Calculated properties

rev-vdW-DF2 run on W2MoSe2S2Te2 in Cm, monoclinic finished: volume = 21 Å³/atom
r2SCAN+SOC run on NbW3 in Immm, orthorhombic finished: volume = 16 Å³/atom
SevenNet-l3i5 (machine-learned potential) run on Cs2Mg2Zn6As3P3 in C2, monoclinic finished: volume = 24 Å³/atom
HSE06+D3 run on As2SeSBr2 in Pm, monoclinic finished: volume = 27 Å³/atom
r²SCAN run on Cu8TeSe3S4 in P1, triclinic finished: volume = 19 Å³/atom
PBEsol run on Ti4WCo3 in P4/mmm, tetragonal finished: volume = 13 Å³/atom
PBEsol run on Cd4ZnSe2S3 in P1 finished: volume = 25 Å³/atom
PBEsol run on AuAl8 in I4/mmm, tetragonal finished: volume = 16 Å³/atom
r2SCAN+rVV10 run on Ge3O4 in Pbam, orthorhombic finished: volume = 13 Å³/atom
HSE06 run on Rb2NaIrBr6 in P-3m1, trigonal finished: volume = 35 Å³/atom
PET-OMat-S (machine-learned potential) run on SrFeCoSi2 in I-4m2, tetragonal finished: volume = 17 Å³/atom
PBEsol run on NbIr in P21/m finished: volume = 16 Å³/atom [experiment: NbIr (P4/mmm): volume 15.67 Å³/atom (diffraction)]
PBEsol run on ScGe in P21/m, monoclinic finished: volume = 19 Å³/atom
r²SCAN run on CsKMg2SbAs in Imm2 finished: volume = 33 Å³/atom
r2SCAN+SOC run on RbGaP in C2/m, monoclinic finished: volume = 26 Å³/atom
Stillinger-Weber (force field) run on HgZn2SSe2 in P1 finished: volume = 23 Å³/atom
r2SCAN+SOC run on CaZrIr2 in P4/mmm, tetragonal finished: volume = 19 Å³/atom
MACE-MPA-0 (machine-learned potential) run on HfFe6Sn6 in P6/mmm, hexagonal (remark: not the ground state) finished: volume = 17 Å³/atom
r2SCAN+rVV10 run on CdZn2Se2Te in P3m1 finished: volume = 26 Å³/atom
r²SCAN run on Mg2ZrTiNi4Bi4 in I-4 finished: volume = 20 Å³/atom
PBEsol run on FeAs4 in C2/m, monoclinic finished: volume = 18 Å³/atom
HSE06 run on Cu2CdI4 in Fmm2, orthorhombic finished: volume = 34 Å³/atom
PET-OMat-S (machine-learned potential) run on tetragonal Heusler Rh2CoSb finished: volume = 15 Å³/atom
PET-OMAD-S (machine-learned potential) run on Mg3CdTa4Cu16 in P-43m, cubic finished: volume = 13 Å³/atom
PET-MAD-S 1.6 (machine-learned potential) run on Fr2NiHF3 in Fmm2 finished: volume = 25 Å³/atom
HSE06 run on Ga2SiTe in I-42d, tetragonal finished: volume = 26 Å³/atom
PET-MAD-S 1.6 (machine-learned potential) run on TiPtAuCu in I-4m2, tetragonal finished: volume = 15 Å³/atom
r²SCAN run on CaAgAuSiS4 in C2, monoclinic finished: volume = 22 Å³/atom
r2SCAN+D3(BJ) run on Mg2LaAu4Zn in R-3m, rhombohedral finished: volume = 20 Å³/atom
PBEsol run on Mn2Fe4Ni in R-3m, rhombohedral finished: volume = 10 Å³/atom
MACE-MPA-0 (machine-learned potential) run on MgZn4S4Se in Imm2 finished: volume = 21 Å³/atom
PET-OMat-S (machine-learned potential) run on ZrTi3Mo4Ge4 in Pm, monoclinic finished: volume = 16 Å³/atom